| compound | symmetry | system | theory | remark | result | measured |
|---|---|---|---|---|---|---|
| CaPt3B2 | P6/mmm | - | MS-PBEl | - | ΔHf -0.57 eV atom⁻¹ | - |
| 15R-SiC | R3m | under an applied pressure of 20 GPa | TPSSh | - | computed minimum direct energy gap 3.933 eV | SiC (3C, F-43m) at ambient pressure: smallest direct gap = 6.0 eV (298 K) |
| RbKTl2In4Te4 | C2/m | using the RbKTl2Au4Te4 cell parameters | HISS | - | computed energy band gap 0.38 eV | - |
| FrCsAgAlCl6 | F-43m | - | r2SCAN+rVV10+SOC | - | me* 0.34 mₑ | - |
| Mg4Te3O | P-43m | - | r2SCAN | - | me* 0.20 mₑ | - |
| EuY2O4I | P4/mmm | - | r2SCAN | without LO-TO splitting | top zone-centre optical mode 536 cm^-1 | - |
| TiSiO4 | I-4 | (001)-plane biaxial strain: +3% | MACE-MPA-0 (machine-learned potential) | - | atomic volume 20.3 Å3/atom | - |
| CuBiW2O8 | P1 | - | PBEsol | - | a 5.009 Å; cell parameter along the b axis 6.022 Å; lattice parameter c 6.166 Å; crystallographic density Dx 8.017 g/cm3; mean nearest-neighbour distance 1.871 Å; shortest Cu nearest-neighbour distance 1.826 Å | a = 6.074, b = 6.083, c = 5.006 Å (crystal structure determination, on the paper's own axes) |
| alpha-LiMgN | F-43m | - | LDA | - | atomic volume 9.9 Å3/atom | - |
| MgCd3Zn2Se6 | P3m1 | (11-20)-plane biaxial strain: +1.6% | DD-r2SCANH | - | computed minimum direct energy gap 2.129 eV | - |
| Sn5Se4Te | Immm | - | PBEsol | - | crystallographic density Dx 6.322 g/cm3; mean nearest-neighbour distance 2.977 Å; a 4.250 Å; cell parameter along the b axis 6.029 Å; lattice parameter c 21.26 Å; avg. NN distance at the Sn site (6 neighbors) 3.010 Å | - |
| KLiO | F-43m | - | HSE06 | - | atomic volume 16.2 Å3/atom | - |